| compound | theory | lattice parameter a [Å] | lattice parameter b [Å] | c-axis length [Å] | experiment |
|---|---|---|---|---|---|
| orthorhombic YFeO3 | optB86b-vdW | 5.618 | 7.547 | 5.236 | a = 5.591, b = 7.604, c = 5.282 Å (powder XRD, on the paper's own axes) |